First-principles data

Within r2SCAN, Ta3Nb4Mn in P4/mmm is found to have an a of 3.221 Å, a lattice parameter c of 13.17 Å, a mass density of 11.78 g cm⁻³, a ⟨dNN⟩ of 2.786 Å and a min. internuclear distance of 2.716 Å.
Within r2SCAN, a substitutional N impurity at the C site (next to 4 Ta and 2 W) in Ta5WC6 in C2/m (site fraction 1/18) is found to have an a of 10.45 Å, a b of 3.149 Å, a lattice parameter c of 8.867 Å, a mean distance between the dopant and its 6 nearest neighbours of 2.321 Å and a relative change in mean atomic volume of 0.173 %.
Within r2SCAN, a substitutional Rh impurity at the In site in hexagonal InGaO3 (site fraction 1/6) is found to have an a of 3.310 Å, a lattice parameter c of 12.01 Å, a mean distance between the dopant and its 6 nearest neighbours of 2.068 Å and a relative change in mean atomic volume of -1.653 %.
Within r2SCAN, Th3As4 in I-43d is found to have an a of 8.905 Å. When Th3As4 (I-43d) is measured, a = 8.842 Å.